Formula	Symmetry	Theory	Formation energy [eV/atom]	experiment
KSnAs	P63mc, no. 186	HSE06+D3	-0.47	-
HoCuIn	P-62m, no. 189	r²SCAN	-0.51	-
Hf7Sn(CN2)16	C2	r²SCANh	-0.53	-
T2-MgAl2C2	P-3m1, no. 164	r²SCAN+rVV10	-0.20	-
BeSiSb2	P-4m2, no. 115	r²SCAN+rVV10	0.05	-
Ti4Pb	I4/m	r²SCAN	-0.12	Ti4Pb (alloy, P63/mmc): formation enthalpy -83 kJ/mol (high-temperature direct synthesis calorimetry)
KTl3Se2	C2/m, no. 12	r²SCAN+rVV10	-0.63	-
DyY2Ni	Pnma, no. 62	r²SCAN	-0.22	-
Bi3AsTe6	R3m, no. 160	rev-vdW-DF2	-0.15	-
Ni5GeSe2	I4/mmm	r²SCAN	-0.33	-
Pd8TlTe2	C2/m, no. 12	r²SCAN	-0.28	-
Fe2CoPt5	Pbam, no. 55	r²SCAN	-0.29	-